First-principles data

* SiGe₃S₈ (#5): DFT (PBE) cell length a 8.460 angstrom, b 8.379 angstrom, c-axis length 8.321 angstrom
* SnGe₅N₈ (#6): r2SCAN meta-GGA cell length a 8.122 angstrom, b 3.139 angstrom, c-axis length 8.208 angstrom
* GeSb₂Se₄ (#160), I replacing Se (next to 6 Sb), 25% I: rev-vdW-DF2 cell length a 3.909 angstrom, c-axis length 43.57 angstrom, mean distance between the dopant and its 6 nearest neighbours 3.422 angstrom, relative variation of the volume per atom 5.641 %
* Fe-Mn compound Fe₂Mn (#164), Al replacing Mn, 11.1% Al: DFT (PBEsol) (remark: not the ground state) cell length a 2.442 angstrom, c-axis length 5.989 angstrom, mean distance between the dopant and its 12 nearest neighbours 2.518 angstrom, relative variation of the volume per atom 1.673 %
* Pt5Al3 (Pbam): DFT (PBEsol) cell length a 5.411 angstrom, b 10.75 angstrom, c-axis length 3.954 angstrom; vs experiment: a = 5.417, b = 10.704, c = 3.956 Å (Ge3Rh5 type, powder XRD with LaB6 standard, on the paper's own axes)
* Ba₂OI₂ (#72): DFT (PBE) cell length a 7.740 angstrom, b 14.03 angstrom, c-axis length 6.841 angstrom; vs experiment: a = 7.492, b = 13.909, c = 6.747 Å (re-indexed published powder X-ray pattern, on the paper's own axes)
* Ti₅C₂N₃ (#166), B replacing C, 25% B: DFT (PBEsol) cell length a 3.005 angstrom, c-axis length 37.02 angstrom, mean distance between the dopant and its 6 nearest neighbours 2.191 angstrom, relative variation of the volume per atom 1.166 %
* Rh (Fm-3m): DFT (PBEsol) cell length a 3.783 angstrom; vs experiment: a = 3.804 Å (cF4)
* Zn2STe (R3m): r2SCAN meta-GGA cell length a 4.074 angstrom, c-axis length 19.98 angstrom
* galena (PbS) (Fm-3m), P substituting for S, 1 in 16: DFT (PBE) cell length a 5.990 angstrom, mean distance between the dopant and its 6 nearest neighbours 2.923 angstrom, relative variation of the volume per atom -1.166 %
* HfZrSi₂O₈ (#119): DFT (PBE) cell length a 6.649 angstrom, c-axis length 6.018 angstrom
* Ti2IrPtSi4 (Pm): DFT (PBEsol) cell length a 4.648 angstrom, b 3.810 angstrom, c-axis length 6.408 angstrom
* Pb4C3Ge (P-4m2): r2SCAN meta-GGA cell length a 3.877 angstrom, c-axis length 11.61 angstrom
* cinnabar-type HgTe, Sb replacing Te, under +2.25% of biaxial strain in the (0001) plane, 16.7% Sb: DFT (PBEsol) cell length a 4.613 angstrom, c-axis length 9.852 angstrom, mean distance between the dopant and its 2 nearest neighbours 2.732 angstrom, relative variation of the volume per atom -1.040 %
* Ag-In-Sn compound AgInSn (#156): r2SCAN meta-GGA cell length a 3.534 angstrom, c-axis length 6.518 angstrom, crystallographic density Dx 8.043 g/cm^3, mean nearest-neighbor separation 2.890 angstrom, shortest interatomic contact 2.884 angstrom
* delta-MoN (P63mc), O substituting for N (site 2 of 2), 1 in 16: DFT (PBEsol) cell length a 5.670 angstrom, c-axis length 5.641 angstrom, mean distance between the dopant and its 6 nearest neighbours 2.221 angstrom, relative variation of the volume per atom 0.203 %
* Si₃C₂Ge (#4), As replacing Ge, 1 in 4: r2SCAN meta-GGA cell length a 3.279 angstrom, b 5.523 angstrom, c-axis length 8.908 angstrom, mean distance between the dopant and its 4 nearest neighbours 2.337 angstrom, relative variation of the volume per atom -0.411 %
* hafnium oxide Hf₃O (#167): DFT (PBE) cell length a 5.598 angstrom, c-axis length 15.39 angstrom
* pyrite-type MgTe₂: r2SCAN meta-GGA cell length a 7.078 angstrom, crystallographic density Dx 5.235 g/cm^3, mean nearest-neighbor separation 2.832 angstrom, mean separation ⟨d⟩ between magnesium and its 6 closest neighbors 2.964 angstrom; vs experiment: a = 7.025 Å (diffraction)
* SnSi₇C₈ (#8), B replacing C (site 3 of 8), 1 in 16: r2SCAN meta-GGA cell length a 21.43 angstrom, b 3.143 angstrom, c-axis length 5.461 angstrom, mean distance between the dopant and its 4 nearest neighbours 1.966 angstrom, relative variation of the volume per atom 1.370 %
* cadmium titanium tin oxide CdTi₂SnO₆ (#146): DFT (PBEsol) cell length a 5.270 angstrom, c-axis length 15.39 angstrom
* nickel silicide NiSi₂ (#225): DFT (PBEsol) cell length a 5.389 angstrom, crystallographic density Dx 4.875 g/cm^3, mean nearest-neighbor separation 2.333 angstrom, shortest interatomic contact 2.333 angstrom; vs experiment: a = 5.395 Å (fluorite), density = 4.89 g/cm³ (cubic)
* GeMgSSe (#25), Sb replacing Ge, 1 in 8: DFT (PBE) cell length a 3.879 angstrom, b 5.550 angstrom, c-axis length 3.905 angstrom, mean distance between the dopant and its 6 nearest neighbours 2.816 angstrom, relative variation of the volume per atom 1.214 %
* CrMo₃C₂N₂ (#164), O replacing N, 1 in 8: r2SCAN meta-GGA (remark: doubtful) cell length a 2.853 angstrom, c-axis length 11.09 angstrom, mean distance between the dopant and its 6 nearest neighbours 2.258 angstrom, relative variation of the volume per atom 0.503 %